Computed values

r²SCAN0 run on tetragonal SrHfO3 (space group I4/mcm, No. 140), -1.5% [110] uniaxial strain finished: theoretical minimum vertical band gap = 6.829 eV [expt.: SrHfO3 (Pnma): band gap = 6.1 eV (film, spectroscopic ellipsometry)]
DFT-HSE06 run on PbSi3 (space group Pmmn) (remark: doubtful) finished: theoretical minimum vertical band gap = 0.747 eV
rVV10 run on InAlPAs (space group Pmm2, No. 25) finished: theoretical minimum vertical band gap = 0.950 eV
N12-SX run on CaSnCl6 (space group P312, No. 149) finished: theoretical minimum vertical band gap = 3.955 eV
GW (G0W0@r²SCAN) run on BiAs3Se6 (space group P2_1/m, No. 11), +1.5% equibiaxial strain in (001) finished: theoretical minimum vertical band gap = 1.144 eV
DFT-HSE06 run on MgS (space group R3m, No. 160) finished: theoretical minimum vertical band gap = 4.525 eV, harmonic average of the effective mass of holes over crystal directions = 0.733 m_0
DFT (LDA) run on ScGe2BiTe5 (space group P3m1, No. 156) finished: theoretical minimum vertical band gap = 0.715 eV
DFT-HSE06 run on Bi2Si3O9 (space group P63/m) finished: theoretical minimum vertical band gap = 5.042 eV